Calculated properties

| Crystal | Symmetry | Case | Functional | Result | measured |
|---|---|---|---|---|---|
| wurtzite ZnO | P63mc | - | WC | cell volume per atom 11.9 Å³/atom | volume 11.80 Å³/atom (diffraction) |
| Ga1 P1 | - | lattice fixed to that of AlP | DFT (PBE) | hole effective mass (harmonic mean over directions) 0.193 m0 | unstrained Ga1 P1 (cubic, F-43m): hole mass 0.6 m_e |
| B2 N1 P1 | P3m1 | - | r2SCAN meta-GGA | computed direct gap E$_g$,dir 0.951 eV | - |
| zinc blende SiC | - | - | AM05 | computed direct gap E$_g$,dir 4.448 eV | smallest direct gap 6.0 eV (3C, 298 K) |
| D022 VAl3 | I4/mmm | -0.8% uniaxial strain along [110] | DFT (PBE) | minimum optical phonon frequency ω$_{min}$ at the Γ point (imaginary modes negative) 215.6 cm⁻¹ | - |
| antifluorite Na$_2$Se | - | - | DFT (PBEsol) | crystal density 2.664 g/cm^3; mean NN distance 2.935 angstrom; a 6.779 angstrom; average distance from the Se site to its 8 nearest neighbors 2.935 angstrom | density 2.625 g/cm³ (283 K), a = 6.823 Å (antifluorite) |
| Ge2 Ta1 Ti1 | R$\bar{3}$m | - | r2SCAN meta-GGA | cell volume per atom 17.5 Å³/atom | - |
| Ga2 Y1 | P6/mmm | -2.25% (11$\bar{2}$0) biaxial strain, out-of-plane dimension fixed | optB86b-vdW | average Fermi velocity 6.336 10⁵ m/s | - |